Calculated properties

| Crystal | Space group | Case | measured | Functional | Remark | Top optical phonon [cm-1] |
|---|---|---|---|---|---|---|
| orthorhombic lead bromide | - | - | - | PET-OMAD-S (machine-learned potential) | without LO-TO splitting | 141 |
| Ti6SeO5 | P-62m | (10-10) biaxial strain, ε = -1% | - | CHGNet 0.3.0 (machine-learned potential) | without LO-TO splitting | 453 |
| Ag2ZnPbTe4 | I-42m | - | - | PET-MAD-S 1.6 (machine-learned potential) | without LO-TO splitting | 188 |
| Li2CdBr4 | P-42m | - | - | MACE-MPA-0 (machine-learned potential) | without LO-TO splitting | 285 |
| MgZn4SSe4 | I-4m2 | - | - | DFT-r2SCAN | without LO-TO splitting | 347 |
| Ni4W | I4/m | - | - | PET-OMat-S (machine-learned potential) | without LO-TO splitting | 255 |
| Ni4MgSb | C2/m | - | - | DFT-PBEsol | without LO-TO splitting | 365 |
| SrNi2Al3 | P6/mmm | - | - | SevenNet-l3i5 (machine-learned potential) | without LO-TO splitting | 350 |
| bismuth sulfochloride | P3m1 | - | - | SevenNet-0+D3(BJ) (machine-learned potential) | without LO-TO splitting | 253 |
| monteponite (cadmium oxide) | - | (001) biaxial strain, ε = -1.6% | unstrained CdO (rocksalt, Fm-3m): highest zone-centre phonon = 262 cm⁻¹ (infrared measurements) | DFT-PBEsol | without LO-TO splitting | 303 |
| PbSiC | Cm | - | - | DFT-r2SCAN | without LO-TO splitting | 1685 |
| B11 TiCu | - | (110) biaxial strain, ε = -1.5% | - | DFT-HSE06 | without LO-TO splitting | 331 |
| Au2AgZn | P4/mmm | - | - | HISS | without LO-TO splitting | 169 |
| Ti3Pd5 | P4/mmm | (110) biaxial strain, ε = +1.6% | - | PET-MAD-S 1.6 (machine-learned potential) | without LO-TO splitting | 228 |
| InTaO4 | C2/m | +1.5% uniaxial strain along [010], other dimensions held | unstrained InTaO4 (P2/c): highest zone-centre phonon = 829 cm⁻¹ (powder, Raman scattering) | DFT-r2SCAN | without LO-TO splitting | 903 |
| CsKPdH2 | I4mm | - | - | PET-OMAD-S (machine-learned potential) | without LO-TO splitting | 1672 |